Simulation summary

According to DFT-LDA, LaMn2Ge2 (Fmmm) has a density of states within about 0.4 eV of the Fermi level of 1.041 states/eV per atom, a spin polarisation near the Fermi level of -16.82 % and a largest spin moment on one atom of 2.407 μB. When LaMn2Ge2 (I4/mmm) is measured, the ordered moment is 3.13 μB (for Mn, roughly, the total of in-plane spiral and ferromagnetic components, at 28 K, by neutron diffraction, on a powder).

At the r2SCAN meta-GGA level, AlKO4Si (I-4, No. 82) (+3.6% biaxial strain in (110), no Poisson relaxation) shows a calculated smallest direct gap of 4.902 eV.

At the r2SCAN meta-GGA level, AsB2N (P-4m2, No. 115) (under 2 GPa) shows a lowest optical phonon at the zone centre (negative if imaginary) of 326.1 cm⁻¹.

According to PET-OMAD-S (machine-learned potential), TiNbRu4Al2 (P4/mmm) (remark: without LO-TO splitting) has a top optical phonon of 367 cm-1.

At the HISS level, AgCdCuGeS2Te2 (C2, No. 5) shows a calculated smallest direct gap of 1.152 eV and a hole mass (harmonic mean over directions) of 0.467 m_e.

At the r2SCAN meta-GGA level, AlGaNP (P3m1, No. 156) (uniaxial strain ε = -2.25% along [11-20]) (remark: without LO-TO splitting) shows a top optical phonon of 734 cm-1.

At the r2SCAN meta-GGA level, InSi2 (R-3m, No. 166) shows a resistivity from phonons at 300 K (in the basal plane) of 31.29 μΩ cm, a resistivity from phonons at 300 K (along c) of 13.95 μΩ cm, an electron-phonon coupling constant λ of 1.008 and an electrons' mean free path at 300 K of 6.783 nm.

At the DFT-LDA level, Li3Zn (I4/mmm, No. 139) (fixed Pd3Zn cell) shows a density of states within about 0.2 eV of the Fermi level of 0.360 states/eV per atom and a mean Fermi velocity of 8.504 10⁵ m/s.

At the DFT (PBEsol) level, B1 yttrium mononitride (applied [001]–[110] shear of +2.4%) shows a lowest optical phonon at the zone centre (negative if imaginary) of 183.0 cm⁻¹.

At the HSE06 hybrid DFT level, CaP2O6 (calcium metaphosphate) (C2/m, No. 12) shows an energy of formation of -2.42 eV/atom. Experimentally, CaP2O6 (amorphous) has a formation enthalpy of -587 kcal/mol (298 K, glassy).

At the r2SCAN meta-GGA level, AlBaSnZn2 (I4mm, No. 107) shows a volume of 24.1 Å³/atom.

At the WC level, CdSc2Si2 (P4/mbm, No. 127) shows a calculated band gap of 0.00 eV.

According to DFT (PBEsol), ReRh2 (Cmcm, No. 63) (under 2.5 GPa) has a density of states within about 0.2 eV of the Fermi level of 0.623 states/eV per atom.

According to PET-MAD-S 1.6 (machine-learned potential), Cd2Pb2S3Te (Cm, No. 8) (uniaxial strain ε = +0.8% along [010]) (remark: without LO-TO splitting) has a top optical phonon of 236 cm-1.

According to SOGGA, AsBO3Sr3 (P63/mmc, No. 194) (remark: doubtful) has a hole mass (harmonic mean over directions) of 1.089 m_e.

At the r²SCAN+D3(BJ) level, Ti2TaS5Se (P3m1) (at 3 GPa) shows a density of states within about 0.2 eV of the Fermi level of 0.304 states/eV per atom.

According to PET-OMat-S (machine-learned potential), Ta2VCo2Ni (C2/m) has a lowest optical phonon at the zone centre (negative if imaginary) of 98.69 cm⁻¹.

At the DFT (PBEsol) level, AlAs2Ga2P (P3m1, No. 156) (under 4 GPa) shows a lattice constant a of 3.895 Å, a lattice constant c of 9.533 Å, a density of 4.603 g/cm³, a mean distance to the nearest neighbour of 2.369 Å, a shortest distance from P to its first shell of neighbours of 2.331 Å and a longest distance from P to its first shell of neighbours of 2.360 Å.

According to HSE06 hybrid DFT, Ge2HgNiY (I-4m2, No. 119) ((001)-plane biaxial strain: +2.25%) (remark: without LO-TO splitting) has a top optical phonon of 279 cm-1.

According to revTPSS, Br6SrTh (R-3, No. 148) (fixed SrThCl6 cell) has a calculated smallest direct gap of 4.250 eV.

At the DFT (PBEsol) level, As3SSc3Y (Amm2, No. 38) shows a volume of 20.1 Å³/atom.

According to SCAN0, AlNbO4 (P2/c) (+2% biaxial strain in the (100) plane, other dimensions held) has a calculated smallest direct gap of 5.828 eV.

At the HISS level, BeCd2O3 (Imm2, No. 44) (fixed BeMg2O3 cell) shows a calculated smallest direct gap of 3.148 eV.

At the r²SCAN+SOC level, AsGaMo (P4/nmm, No. 129) shows a density of states within about 0.2 eV of the Fermi level of 0.107 states/eV per atom.